First-principles data

| Crystal | Space group | System | Theory | Remark | Result | measured |
|---|---|---|---|---|---|---|
| greenockite (CdS) | - | - | GGA-PBEsol | - | V/N 24.7 Å³/atom | volume 25.12 Å³/atom (diffraction) |
| YSc₂Al₂N₅ | R3m, rhombohedral | - | AM05 | doubtful: it includes the strain energy of another functional's geometry | formation energy -1.73 eV atom⁻¹ | - |
| Cs₄CdNi₃F₁₂ | R3̄m, rhombohedral | ε_biax = +3.6% in the (0001) plane | WC | - | magnetic moment per atom 0.30 Bohr magnetons per atom | - |
| RbAg₄In₆ | P6̄m2, hexagonal | pressurized to 2 GPa | SCAN | - | calculated VBM–CBM gap 0.00 eV | - |
| InGaSb₂ | P3m1, trigonal | - | BLYP+D3 | - | V/N 33.9 Å³/atom | - |
| ScGaB₂N₄ | Amm2, orthorhombic | +1% [010] uniaxial strain | HSE03 | - | calculated VBM–CBM gap 2.92 eV | - |
| CaMgS₂ | R3̄m, rhombohedral | - | MACE-MPA-0 (machine-learned potential) | without LO-TO splitting | highest-frequency Γ mode without LO–TO splitting 298 cm-1 | - |
| Na₂TaNbO₆ | Pmm2, orthorhombic | pressurized to 3 GPa | SevenNet-0 (machine-learned potential) | - | V/N 12.6 Å³/atom | - |
| gamma-TiH | P4₂/mmc, tetragonal | ε_biax = -2.4% in the (001) plane | GGA-PBEsol | - | V/N 9.4 Å³/atom | - |
| Co₂CuAl | Pmmm, orthorhombic | lattice fixed to that of Ta₂CuAl | GGA-PBE | - | average DOS within approximately ±0.2 eV of the Fermi level 1.092 states/eV per atom; spin polarisation of the electronic states near the Fermi level -60.52 %; largest local magnetic moment (spin contribution) 1.489 μ_B; direction-averaged ωp 4.973 eV; direction-averaged resistivity scaling figure of merit (ρ0λ) 10.31 10⁻¹⁶ Ω m² | - |
| Zr5CN4 | R-3m | - | PET-MAD-S 1.6 (machine-learned potential) | - | G_VRH 142.3 GPa; polycrystalline Young's modulus (Hill) 349.3 GPa; stiffness matrix element C11 395.8 GPa; stiffness matrix element C12 111.5 GPa; stiffness matrix element C13 136.4 GPa; stiffness matrix element C33 362.8 GPa | - |
| SnSi₇Ge₈ | Cm, monoclinic | - | GFN1-xTB (tight binding) | - | V/N 23.6 Å³/atom | - |